Computed values

## cubic Ni2SiO4 (#227), (110)-plane biaxial strain: +0.8%
SevenNet-0 (machine-learned potential) results
remark: without LO-TO splitting
top optical phonon: 775 cm-1
expt.: unstrained Ni2SiO4 (spinel, Fd-3m): highest zone-centre phonon 849 cm⁻¹ (Raman)

## beta-AlCuO2
SevenNet-0 (machine-learned potential) results
remark: without LO-TO splitting
top optical phonon: 791 cm-1
expt.: AlCuO2 (rhombohedral delafossite, R-3m): highest zone-centre phonon 767.2 cm⁻¹ (Raman spectroscopy)

## HfCu2 (P6/mmm), +2.25% biaxial strain in the (0001) plane, other dimensions held
HSEsol results
remark: without LO-TO splitting
top optical phonon: 208 cm-1

## cubic SnCo4Ag (#216)
MACE-MPA-0 (machine-learned potential) results
remark: without LO-TO splitting
top optical phonon: 267 cm-1

## tetragonal Cd2SeTe (#122), under 1.5 GPa pressure
bond-order (force field) results
remark: without LO-TO splitting
top optical phonon: 232 cm-1

## hexagonal AgSrSi (#194)
PET-MAD-S 1.6 (machine-learned potential) results
remark: without LO-TO splitting
top optical phonon: 269 cm-1

## tetragonal PdNiPt8 (#83), (001)-plane biaxial strain: -1.6%
PBEsol results
remark: without LO-TO splitting
top optical phonon: 206 cm-1

## TiO2 (Pmn21), on the lattice of HfO2
PBEsol results
remark: without LO-TO splitting
top optical phonon: 597 cm-1
expt.: unstrained TiO2 (rutile, P42/mnm): highest zone-centre phonon 826 cm⁻¹ (B2g, highest Raman-active mode)

## A15 GaV3
PBEsol results
remark: without LO-TO splitting
top optical phonon: 264 cm-1

## tetragonal In2AgLiTe4 (#82), with the lattice vectors of LiAgGa2Te4
PBEsol results
remark: without LO-TO splitting
top optical phonon: 405 cm-1

## trigonal SnAl2Rh2 (#164), with the lattice vectors of Rh2In2Sn
PET-OMat-S (machine-learned potential) results
remark: without LO-TO splitting
top optical phonon: 217 cm-1

## trigonal AlRuW (#151)
SevenNet-l3i5 (machine-learned potential) results
remark: without LO-TO splitting
top optical phonon: 322 cm-1

## rhombohedral In2SrP2 (#166), with the lattice vectors of CaIn2P2
r2SCAN results
remark: without LO-TO splitting
top optical phonon: 295 cm-1

## Ca2ScO3 (Immm)
HSE12 results
remark: without LO-TO splitting
top optical phonon: 439 cm-1

## rhombohedral NbCsCl6 (#166)
PBEsol results
remark: without LO-TO splitting
top optical phonon: 363 cm-1

## RbPdO6Br (P312), on the lattice of CsPdO6Br
r2SCAN+D3(BJ)-ATM results
remark: without LO-TO splitting
top optical phonon: 664 cm-1

## hexagonal Au2Hf (#191), with the lattice vectors of HfCu2
HISS results
remark: without LO-TO splitting
top optical phonon: 269 cm-1

## wurtzite ZnS (P63mc), +4.5% shear strain between [1-100] and [0001]
HISS results
remark: without LO-TO splitting
top optical phonon: 347 cm-1
expt.: unstrained ZnS (F-43m): highest zone-centre phonon 276.9 cm⁻¹ (inelastic neutron scattering at room temperature)

## rhombohedral FeAlB2O6 (#148)
HSE06 results
remark: not the ground state; without LO-TO splitting
top optical phonon: 1269 cm-1

## trigonal GaSrPO (#156)
PET-MAD-S 1.6 (machine-learned potential) results
remark: without LO-TO splitting
top optical phonon: 573 cm-1

## rhombohedral Zn2Hg3Se5 (#160)
optPBE-vdW results
remark: without LO-TO splitting
top optical phonon: 208 cm-1

## Mg2AgZn2Hg (C2/m), +0.75% biaxial strain in the (001) plane
PET-OMat-S (machine-learned potential) results
remark: without LO-TO splitting
top optical phonon: 238 cm-1

## tetragonal SnV2 (#139), (100)-plane biaxial strain: +2%
GAM results
remark: without LO-TO splitting
top optical phonon: 299 cm-1

## InGa2AlAs4 (Amm2), -1% uniaxial strain along [100]
PBEsol results
remark: without LO-TO splitting
top optical phonon: 351 cm-1

## PoAlGaTe4 (I-4)
PET-MAD-S 1.6 (machine-learned potential) results
remark: without LO-TO splitting
top optical phonon: 335 cm-1

## orthorhombic TiYNO2 (#24)
r2SCAN+D3(BJ) results
remark: without LO-TO splitting
top optical phonon: 892 cm-1

## orthorhombic Sr2BaS3 (#71)
PET-OMat-S (machine-learned potential) results
remark: without LO-TO splitting
top optical phonon: 285 cm-1

## TiV2S4Se2 (P-3m1), on the lattice of TiSn2S4Se2
rVV10 results
remark: without LO-TO splitting
top optical phonon: 285 cm-1

## tetragonal PtFe (#129)
r2SCAN results
remark: doubtful: it relaxed to a cell whose proportions differ from the given one's by over 8%; without LO-TO splitting
top optical phonon: 265 cm-1

## cubic InBa2PO6 (#225), (001)-plane biaxial strain: +0.75%
PET-OMat-S (machine-learned potential) results
remark: without LO-TO splitting
top optical phonon: 678 cm-1

## tetragonal BiIn4Sb3 (#107)
LDA results
remark: doubtful: it relaxed to a cell whose proportions differ from the given one's by over 8%; without LO-TO splitting
top optical phonon: 147 cm-1

## rhombohedral NiIr2Ba (#160)
MACE-MPA-0 (machine-learned potential) results
remark: without LO-TO splitting
top optical phonon: 172 cm-1